Calculated properties

Measurements on Sr2Nb2O7 (Cmc21) find a volume of 13.58 Å³/atom (diffraction). Calculations on layered perovskite strontium pyroniobate (space group Cmc2₁) with SevenNet-0 (machine-learned potential) yield an atomic volume of 14.5 Å³ per atom.
With SCAN+rVV10, we obtain for InAgRb₂I₄ (space group P2/m) an atomic volume of 41.2 Å³ per atom.
Experimentally, InNbO4 (P2/c) has a volume of 11.96 Å³/atom (diffraction). With PET-MAD-S 1.6 (machine-learned potential), we obtain for indium niobate (space group C2/m) an atomic volume of 14.3 Å³ per atom.
With PET-OMAD-S (machine-learned potential), we obtain for Cd3ZnTe4 (space group P-4m2) a polycrystalline shear modulus in the Voigt-Reuss-Hill approximation of 15.62 GPa, an E_VRH of 41.67 GPa, a C11 of 66.12 GPa, a C12 of 22.88 GPa, a C13 of 36.23 GPa and a C33 of 54.25 GPa.
With DFT (PBEsol), we obtain for Zn₄YMg₃ (space group P4/mmm) (remark: without LO-TO splitting) a highest Γ-point phonon frequency of 257 cm-1.
In experiments on CuFeO2 (R-3m), the highest zone-centre phonon is 692.3 cm⁻¹ (rhombohedral delafossite, single crystal, Raman spectroscopy). Calculations on delafossite CuFeO2 (space group R-3m) with BEEF-vdW (remark: without LO-TO splitting) yield a highest Γ-point phonon frequency of 626 cm-1.
With r2SCAN meta-GGA, we obtain for YSAt (space group P2₁/m) (in the unit cell of BiSAt) a lowest ω_opt(Γ) (< 0 if imaginary) of 41.47 cm-1, an ε∞ (isotropic average) of 4.324 and an orientationally averaged refractive index in the long-wavelength limit of 2.079.
Calculations on Hg₅Cd₃S₆Se₂ (space group P3m1) with DFT (PBEsol) (remark: without LO-TO splitting) yield a highest Γ-point phonon frequency of 285 cm-1.
In the lab, Si0.5Ge0.5 (alloy, amorphous) shows an optical gap of 1.43 eV (film, hydrogenated a-Si,Ge:H, about 50 at.% Ge, magnetron sputtered, Tauc plot). Calculations on SiGe (space group Iba2) with HISS yield a computed E_gap of 0.00 eV.
Calculations on AgCd (space group P4/nmm) with HSE06 hybrid DFT (remark: doubtful: the k-mesh, or the interpolation on it, may be too coarse) yield a density of states within about 0.2 eV of the Fermi energy of 0.221 states/eV per atom and a ⟨vF⟩ of 14.07 10⁵ m/s.
With HSE06 hybrid DFT, we obtain for NaAgYInI6 (space group R3) (-1% biaxial strain in the (0001) plane) a computed E_gap of 3.27 eV.
With DFT-LDA, we obtain for Mg₅Se₂Te₃ (space group I4̄m2) (remark: doubtful) a hole effective mass mh* harmonically averaged over directions of 0.475 m₀.